Computed values

MACE-MPA-0 (machine-learned potential) run on ordered Zr0.5Ti0.5O2 (#4) finished: average volume per atom = 11.1 Å³/atom
MACE-MPA-0 (machine-learned potential) run on FeCo2Ni (#65) finished: E_f = 0.03 eV/atom
DFT (PBEsol) run on Ga3P2As (Cc), -3% biaxial strain in the (001) plane finished: unit cell dimension a = 6.543 Å, lattice parameter b = 11.34 Å, cell parameter along the c axis = 6.810 Å, density ρ = 4.803 g/cm^3, mean nearest-neighbour distance = 2.325 Å, distance from gallium to the closest atom in its first coordination shell = 2.307 Å
DFT (PBE) run on LiCu3In2 (#187) finished: E_f = 0.06 eV/atom
DFT (PBEsol) run on HfSn3O8 (C222) finished: low-frequency dielectric constant = 10.2
SevenNet-l3i5 (machine-learned potential) run on MnFe7 (#65) finished: E_f = -0.03 eV/atom
DFT (PBEsol) run on Al2Rh (#123) finished: density ρ = 5.239 g/cm^3, mean nearest-neighbour distance = 2.530 Å, unit cell dimension a = 4.229 Å, cell parameter along the c axis = 2.780 Å, avg. NN distance at the Rh site (10 neighbors) = 2.580 Å
DFT (PBE) run on NbCrN (#129) finished: average volume per atom = 11.2 Å³/atom [expt.: volume 11.36 Å³/atom (diffraction)]
DFT-LDA run on CaMgHf2P4 (P4/mmm) (remark: doubtful) finished: density of electronic states g(E) within roughly 0.2 eV on either side of the Fermi level = 0.236 states/eV per atom
HSEsol run on Ba2ScTaO6 (#123) finished: calculated band gap = 2.23 eV [expt.: Ba2ScTaO6 (Fm-3m): band gap 4.66 eV (powder, diffuse reflectance)]
DFT (PBE) run on CSi3O8 (Cmmm) finished: calculated direct gap E_g,dir = 2.113 eV
DFT (PBE) run on Sr2TaSnO6 (#123) (remark: doubtful) finished: density of electronic states g(E) within roughly 0.2 eV on either side of the Fermi level = 0.110 states/eV per atom
DFT-LDA run on MgCoO2 (#47), (100)-plane biaxial strain: +1% finished: largest local magnetic moment (spin contribution) = 2.226 μ_B, total energy per atom referenced to zero strain = 1.830 meV/atom, half-trace of the in-plane stress tensor (compression negative) = 3.897 GPa
HSEsol run on MnZn (#221) finished: magnetization M = 1.95 Bohr magnetons per atom
DFT (PBE) run on TaNb2MoCo8 (#160) (remark: doubtful) finished: magnetization M = 0.00 Bohr magnetons per atom
DFT-LDA run on In2GaAlO6 (#146), under uniaxial strain of -3% in the [11-20] direction finished: calculated direct gap E_g,dir = 2.154 eV
DFT-LDA run on AsVSe4 (#187) finished: density of electronic states g(E) within roughly 0.2 eV on either side of the Fermi level = 0.462 states/eV per atom, spin polarisation in the vicinity of the Fermi level = -20.95 %, largest local magnetic moment (spin contribution) = 0.823 μ_B
DFT (PBE) run on ordered V3Al0.5In0.5 (#200) finished: magnetization M = 0.28 Bohr magnetons per atom
DFT (PBEsol) run on cuprite (copper(I) oxide) finished: average volume per atom = 12.5 Å³/atom [expt.: volume 12.96 Å³/atom (diffraction)]
DFT (PBE) run on RuFeZn2 (#123), at 6 GPa (remark: doubtful) finished: magnetization M = 0.80 Bohr magnetons per atom
DFT-LDA run on Ge3Si3N8 (Pm), -1.5% biaxial strain in the (100) plane (remark: doubtful) finished: effective mass of electrons = 0.49 mₑ
HSE06@PBE run on arsenic selenide (As2Se3), 2D slab, uniaxial strain ε_xx = +1.6%, x ∥ shortest lattice vector finished: conduction band minimum below the vacuum level = 3.43 eV
DFT (PBEsol) run on SrCuNiAs2 (#119), under uniaxial strain of +3% in the [100] direction finished: cell parameter along the c axis = 10.11 Å, density ρ = 6.726 g/cm^3, mean nearest-neighbour distance = 2.563 Å, distance from arsenic to the closest atom in its first coordination shell = 2.388 Å, longest As–X distance (X = first-shell neighbor) = 2.434 Å, mean lateral strain ε_lat = -0.921 %
mBJ run on Sc5AlIn2N8 (#3), -2.25% biaxial strain in (001), no Poisson relaxation finished: directionally averaged hole effective mass (harmonic mean) = 0.919 mₑ